At the DFT-r2SCAN level, MnP-type NiGe (+1.6% biaxial strain parallel to (010)) shows a lattice constant a of 5.368 Å, a lattice constant b of 3.392 Å, a lattice constant c of 5.903 Å, a density of 8.117 g/cm³, a mean distance to the nearest neighbour of 2.334 Å and a shortest distance from Ge to its first shell of neighbours of 2.334 Å. Experiment gives NiGe (Pnma) a = 5.381, b = 3.428, c = 5.811 Å (on the paper's own axes).
At the DFT-PBEsol level, Ce3GaN (Pm-3m) shows a lattice constant a of 4.764 Å, a density of 7.741 g/cm³, a mean distance to the nearest neighbour of 2.579 Å and a mean distance from N to its 6 nearest neighbours of 2.382 Å. When it is measured, a = 4.982 Å (X-ray powder diffraction).
According to DFT-r2SCAN, Y2Ga (I4/mmm) has a lattice constant a of 3.462 Å, a lattice constant c of 13.29 Å, a density of 5.162 g/cm³ and a mean distance to the nearest neighbour of 3.095 Å.
According to DFT-r2SCAN, SrZnAsF (No. 129) has a lattice constant a of 4.099 Å, a lattice constant c of 9.118 Å, a density of 5.352 g/cm³ and a mean distance to the nearest neighbour of 2.520 Å.
At the DFT-r2SCAN level, HgInPTe (No. 160) shows a lattice constant a of 4.345 Å, a lattice constant c of 22.08 Å, a density of 6.540 g/cm³, a mean distance to the nearest neighbour of 2.602 Å, a shortest distance from P to its first shell of neighbours of 2.483 Å and a longest distance from P to its first shell of neighbours of 2.610 Å.
According to DFT-r2SCAN, InAlO3 (No. 160) (under an applied pressure of 6 GPa) has a lattice constant a of 3.213 Å, a lattice constant c of 17.78 Å, a density of 5.947 g/cm³, a mean distance to the nearest neighbour of 1.918 Å, a shortest distance from Al to its first shell of neighbours of 1.855 Å and a longest distance from Al to its first shell of neighbours of 1.870 Å.
According to DFT-r2SCAN, PbSi3C6 (No. 8) (under an applied pressure of 10 GPa) has a lattice constant a of 17.22 Å, a lattice constant b of 2.822 Å, a lattice constant c of 4.357 Å, a density of 5.894 g/cm³, a mean distance to the nearest neighbour of 1.734 Å and a mean distance from the Pb site to its 4 nearest neighbours of 2.517 Å.
According to DFT-r2SCAN, InTaO4 (No. 65) has a lattice constant a of 6.765 Å, a lattice constant b of 6.990 Å, a lattice constant c of 3.151 Å, a density of 8.019 g/cm³, a mean distance to the nearest neighbour of 2.008 Å and a shortest distance from Ta to its first shell of neighbours of 1.959 Å.
According to DFT-r2SCAN, ScAlO3 (No. 11) (+1.5% biaxial strain parallel to (100)) has a lattice constant a of 5.097 Å, a lattice constant b of 3.284 Å, a lattice constant c of 7.546 Å, a density of 3.317 g/cm³, a mean distance to the nearest neighbour of 1.854 Å and a shortest distance from O to its first shell of neighbours of 1.759 Å. In the lab, unstrained ScAlO3 (perovskite, Pnma) shows a density of 4.28 g/cm³.
At the DFT-r2SCAN level, ordered Ge0.25Si0.75 (No. 10) shows a lattice constant a of 6.723 Å, a lattice constant b of 3.884 Å, a lattice constant c of 6.726 Å, a density of 3.146 g/cm³, a mean distance to the nearest neighbour of 2.363 Å and a β of the conventional cell of 109.5 °.
According to DFT-r2SCAN, Pb3SnS4 (No. 38) has a lattice constant a of 8.438 Å, a lattice constant b of 4.144 Å, a lattice constant c of 11.95 Å, a density of 6.901 g/cm³ and a mean distance to the nearest neighbour of 2.655 Å.
According to DFT-r2SCAN, Mg2Hg2Se3Te (R3m) (-2% biaxial strain in the (11-20) plane) has a lattice constant a of 4.345 Å, a lattice constant c of 41.69 Å, a density of 5.838 g/cm³, a mean distance to the nearest neighbour of 2.606 Å, a shortest distance from Se to its first shell of neighbours of 2.548 Å and a longest distance from Se to its first shell of neighbours of 2.678 Å.
At the rVV10 level, At2Br (No. 5) shows a lattice constant a of 7.554 Å, a lattice constant b of 4.661 Å, a lattice constant c of 14.39 Å, a density of 6.582 g/cm³, a mean distance to the nearest neighbour of 2.922 Å and a β of the conventional cell of 95.18 °.
At the DFT-HSE06 level, SiS2 (No. 33) (-0.75% biaxial strain parallel to (001)) shows a lattice constant a of 5.850 Å, a lattice constant b of 7.818 Å, a lattice constant c of 5.808 Å, a density of 2.306 g/cm³, a mean distance to the nearest neighbour of 2.125 Å and a shortest distance from S to its first shell of neighbours of 2.124 Å. In the lab, unstrained SiS2 (orthorhombic, Ibam) shows a density of 2.02 g/cm³.
At the DFT-r2SCAN level, Ge3Si2C3 (No. 42) shows a lattice constant a of 6.696 Å, a lattice constant b of 6.779 Å, a lattice constant c of 9.423 Å, a density of 4.816 g/cm³ and a mean distance to the nearest neighbour of 1.993 Å.
At the DFT-r2SCAN level, SnPtSe4 (No. 74) shows a lattice constant a of 7.503 Å, a lattice constant b of 7.698 Å, a lattice constant c of 10.63 Å, a density of 6.815 g/cm³ and a mean distance to the nearest neighbour of 2.555 Å.
At the DFT-r2SCAN level, ordered Cd0.6Hg0.4S0.8Te0.2 (No. 44) (under an applied pressure of 1 GPa) shows a lattice constant a of 4.267 Å, a lattice constant b of 4.271 Å, a lattice constant c of 29.54 Å, a density of 6.134 g/cm³, a mean distance to the nearest neighbour of 2.572 Å and a shortest distance from S to its first shell of neighbours of 2.541 Å.
According to DFT-r2SCAN, ordered W0.5Mo0.5Rh3 (No. 187) has a lattice constant a of 5.463 Å, a lattice constant c of 4.340 Å, a density of 13.29 g/cm³ and a mean distance to the nearest neighbour of 2.681 Å.
According to DFT-r2SCAN, AgInI4 (No. 82) (under an applied pressure of 3 GPa) has a lattice constant a of 6.044 Å, a lattice constant c of 11.70 Å, a density of 5.675 g/cm³ and a mean distance to the nearest neighbour of 2.732 Å.
At the DFT-r2SCAN level, Sr3Ag2Mg2P4 (No. 164) shows a lattice constant a of 4.364 Å, a lattice constant c of 15.57 Å, a density of 4.208 g/cm³ and a mean distance to the nearest neighbour of 2.743 Å.
At the DFT-r2SCAN level, K3H2F (No. 71) (under an applied pressure of 1.5 GPa) shows a lattice constant a of 3.817 Å, a lattice constant b of 5.387 Å, a lattice constant c of 11.47 Å, a density of 1.948 g/cm³ and a mean distance to the nearest neighbour of 2.670 Å.
According to DFT-PBEsol, K2LiSb (No. 160) has a lattice constant a of 5.173 Å, a density of 2.606 g/cm³ and a mean distance to the nearest neighbour of 3.233 Å.
At the DFT-HSE06 level, B7NP6 (I-4m2) (-2.4% uniaxial strain along [001]) shows a lattice constant a of 3.132 Å, a lattice constant c of 30.02 Å, a density of 3.107 g/cm³, a mean distance to the nearest neighbour of 1.888 Å, a shortest distance from P to its first shell of neighbours of 1.918 Å and a longest distance from P to its first shell of neighbours of 1.925 Å.
According to DFT-r2SCAN, CdHg2Zn3Se6 (No. 25) has a lattice constant a of 4.155 Å, a lattice constant b of 4.158 Å, a lattice constant c of 17.95 Å, a density of 6.338 g/cm³ and a mean distance to the nearest neighbour of 2.530 Å.
At the DFT-PBEsol level, SnPb2CGe2 (No. 119) shows a lattice constant a of 4.155 Å, a lattice constant c of 18.05 Å, a density of 7.358 g/cm³ and a mean distance to the nearest neighbour of 2.507 Å.
At the DFT-PBEsol level, Ga3NAs2 (P3m1) (at 1.5 GPa) shows a lattice constant a of 3.719 Å, a lattice constant c of 9.214 Å, a density of 5.613 g/cm³, a mean distance to the nearest neighbour of 2.191 Å, a shortest distance from As to its first shell of neighbours of 2.351 Å and a longest distance from As to its first shell of neighbours of 2.437 Å.
At the DFT-r2SCAN level, AuNiSn4 (No. 123) shows a lattice constant a of 4.517 Å, a lattice constant c of 6.667 Å, a density of 8.918 g/cm³, a mean distance to the nearest neighbour of 2.762 Å and a mean distance from Au to its 8 nearest neighbours of 2.878 Å.
At the DFT-r2SCAN level, Bi2In2S5O (No. 1) (-1.5% biaxial strain parallel to (010)) shows a lattice constant a of 6.370 Å, a lattice constant b of 6.742 Å, a lattice constant c of 6.759 Å, a density of 5.909 g/cm³, a mean distance to the nearest neighbour of 2.377 Å and a shortest distance from O to its first shell of neighbours of 2.116 Å.
According to DFT-r2SCAN, BaPdGe3 (No. 107) (under an applied pressure of 1 GPa) has a lattice constant a of 4.569 Å, a lattice constant c of 10.31 Å, a density of 7.121 g/cm³, a mean distance to the nearest neighbour of 2.722 Å, a shortest distance from Ba to its first shell of neighbours of 3.408 Å and a longest distance from Ba to its first shell of neighbours of 3.648 Å. In experiments on BaPdGe3 (I4mm) at ambient pressure, a = 4.551 Å (single crystal, single-crystal X-ray diffraction).
According to DFT-HSE06, Hg2Zn4TeSSe4 (C2) has a lattice constant a of 5.863 Å, a lattice constant b of 17.77 Å, a lattice constant c of 5.862 Å, a density of 6.189 g/cm³, a mean distance to the nearest neighbour of 2.484 Å and a β of the conventional cell of 90.20 °.
According to DFT-r2SCAN, Ga2Sb (No. 194) (uniaxially strained by -1.2% along [0001]) has a lattice constant a of 5.055 Å, a lattice constant c of 5.941 Å, a density of 6.599 g/cm³, a mean distance to the nearest neighbour of 2.936 Å, a shortest distance from Ga to its first shell of neighbours of 2.918 Å and a longest distance from Ga to its first shell of neighbours of 3.275 Å.
At the DFT-r2SCAN level, SrMg2H6 (No. 123) (under an applied pressure of 16 GPa) shows a lattice constant a of 3.456 Å, a lattice constant c of 7.522 Å, a density of 2.630 g/cm³, a mean distance to the nearest neighbour of 1.846 Å, a shortest distance from Sr to its first shell of neighbours of 2.374 Å and a longest distance from Sr to its first shell of neighbours of 2.444 Å.